Computed values

HISS predicts that a (11$\bar{2}$0) slab of hexagonal NaGeP (P6$_3$mc, hexagonal) (9.0 Å thick layer) has a theoretical band gap of 1.01 eV. Measurements on AlN (P63mc) find a volume of 10.43 Å³/atom (diffraction). DFT-PBEsol gives tetragonal aluminium nitride (P4$_2$/mnm, tetragonal) a volume of 10.9 Å³ per atom. hybrid DFT (HSE06) predicts that a $\mathrm{Au_{Mg}}$ center in cubic ordered Mg$_{0.25}$Hg$_{0.75}$S (P$\bar{4}$3m, cubic) (1 out of 4) has a substitution energy of 4.41 eV. MACE-MPA-0 (machine-learned potential) predicts that tetragonal La$_2$FeGaC (P4/mmm, tetragonal) has a volume of 21.0 Å³ per atom.